Simulation summary

PET-OMat-S (machine-learned potential) predicts that trigonal GaAlNP [P3m1] has an incompressibility of 99 GPa.

MACE-MPA-0 (machine-learned potential) predicts that tetragonal Sn₂P [I4₁/amd] has an incompressibility of 51 GPa.

GFN1-xTB (tight binding) predicts that rhombohedral In₂Ga₃N₅ [R3m] has an incompressibility of 90 GPa.

Measurements on unstrained ZnS (F-43m) find a bulk modulus of 77.1 GPa. DFT-PBEsol predicts that cubic zinc sulfide [F4̄3m] (on the lattice of ZnSe) has an incompressibility of 39 GPa.

DFT-PBEsol gives trigonal Ga₃Al₃As₅Sb [P3m1] an incompressibility of 66 GPa.

Stillinger-Weber (force field) predicts that monoclinic Zn₂SeTe [Pm] has an incompressibility of 75 GPa.

rev-vdW-DF2 gives L12 TiZn₃ an incompressibility of 104 GPa.

PET-OMat-S (machine-learned potential) gives monoclinic Ag₃Cu₃Sn₂ [Pm] an incompressibility of 84 GPa.